Compound  Space group  Case  Functional  Remark  Result  observed
W2NbC3  P-3m1, trigonal  -  MACE-MPA-0 (machine-learned potential)  -  mean atomic volume 11 Å^3/atom  -
Mn3Al  I4/mmm, tetragonal  -  DFT-PBEsol  -  mass density 6.643 g/cm^3; avg. NN distance rNN 2.531 Å; a 3.761 Å; lattice constant c 6.779 Å; average distance from the Al site to its 12 nearest neighbors 2.574 Å  -
GaAlN2  R3m  -  rSCAN  -  calculated Eg (direct) 3.228 eV  -
NaCuClI  P4/mmm  -  DFT-PBE  -  mean atomic volume 25 Å^3/atom  -
Hf3GeO8  P-4m2, tetragonal  12 GPa  DFT-PBEsol  -  calculated electronic band gap 1.2 eV  -
CaFCl  P6_3/mmc, hexagonal  biaxially strained by +1% in the (11-20) plane  HSE06@PBE  -  calculated Eg (direct) 7.130 eV  -
B2 TiRh  Pm-3m, cubic  -  DFT-PBE  -  density of states within about 0.2 eV of the Fermi energy 1.369 states/eV per atom; average Fermi velocity 3.526 10⁵ m/s  -
ordered Zr0.5Ti0.5O2  Pmma, orthorhombic  biaxially strained by -4.5% in the (001) plane  DFT-PBEsol  -  energy difference ΔE with respect to the unstrained lattice 44.34 meV/atom; average in-plane stress (tensile positive) -12.08 GPa  -
PtNi6CuAl8  Pmmm, orthorhombic  uniaxial [001] strain of -1.5%, laterally clamped  DFT-PBE  -  calculated electronic band gap 0.0 eV  -
rock-salt NaI  -  -  PET-OMAD-S (machine-learned potential)  -  mean atomic volume 33 Å^3/atom  volume = 33.90 Å³/atom (diffraction)
HfPtSi  Pnma, orthorhombic  biaxially strained by +2.4% in the (001) plane  DFT-PBEsol  -  a 6.682 Å; unit-cell edge length b 3.958 Å; lattice constant c 7.372 Å; mass density 13.69 g/cm^3; avg. NN distance rNN 2.546 Å; shortest center-to-vertex distance in the Hf coordination polyhedron 2.729 Å  HfPtSi (Pnma): a = 6.549, b = 3.883, c = 7.506 Å (diffraction, on the paper's own axes)
zinc-blende GaAs  F-43m  -3% uniaxial strain along [001], other dimensions held  Tersoff (force field)  without LO-TO splitting  highest Γ-point phonon frequency 365 cm^-1  unstrained GaAs (F-43m): highest zone-centre phonon = 268.2 cm⁻¹ (far-infrared ellipsometry)
KCo2Se2  I4/mmm, tetragonal  1.5 GPa  DFT-PBE  -  density of states within about 0.2 eV of the Fermi energy 0.781 states/eV per atom; DOS spin polarization near EF 33.88 %; maximum spin magnetic moment on a single atom 0.889 μ_B  KCo2Se2 (I4/mmm) at ambient pressure: ordered moment = 0.6 μB (for Co, powder neutron diffraction)
SnGe2Se2Te  P3m1, trigonal  -0.75% strain applied along the [11-20] axis  DFT-r2SCAN  -  calculated electronic band gap 0.5 eV  -
Sn2C  P3m1, trigonal  -  DFT (LDA)  doubtful: it includes the strain energy of another functional's geometry  formation energy from the elements 0.6 eV atom⁻¹  -
Bi5SbSe4Te5  Cm, monoclinic  -  PBE+D3(BJ)  -  shortest center-to-vertex distance in the Sb coordination polyhedron 2.971 Å; distance from Sb to its farthest first-shell neighbor 3.172 Å  -
Ti3Al5  Pmmm, orthorhombic  -  DFT-PBEsol  -  density of states within about 0.2 eV of the Fermi energy 0.592 states/eV per atom  -
BaAl4  I4/mmm  +1.5% biaxial strain in the (001) plane  RPBE  -  density of states within about 0.2 eV of the Fermi energy 0.280 states/eV per atom; energy difference ΔE with respect to the unstrained lattice 3.130 meV/atom; average in-plane stress (tensile positive) 1.307 GPa  -
HfW2N3  P-3m1, trigonal  lattice parameters set to HfNb2N3 values  DFT-PBE  -  avg. NN distance rNN 2.205 Å; average distance from the W site to its 6 nearest neighbors 2.227 Å  -
ZrS2  Pca21  -0.75% uniaxial strain along [100]  DFT-PBEsol  doubtful  mean clamped-ion dielectric constant 13.46; long-wavelength index of refraction (isotropic average) 3.669  unstrained ZrS2 (CdI2 type, P-3m1): electronic permittivity = 9.23 (in the basal plane, 298 K, infrared reflectance); unstrained ZrS2 (P-3m1): refractive index = 3.14 (at 589 nm, middle principal value)
Hf6BSnSi  P-6, hexagonal  lattice parameters set to Ti6BSnSi values  DFT-r2SCAN  -  density of states within about 0.2 eV of the Fermi energy 0.505 states/eV per atom  -
CaVBO4  Ccc2, orthorhombic  -  PBE+U  -  net spin moment 0.3 μB per atom  -
RhCo  R-3m, rhombohedral  -  vdW-DF-cx  -  net spin moment 1.1 μB per atom  -
AlBiFe2O6  R3, rhombohedral  -  RPBE  -  formation energy from the elements -1.5 eV atom⁻¹  -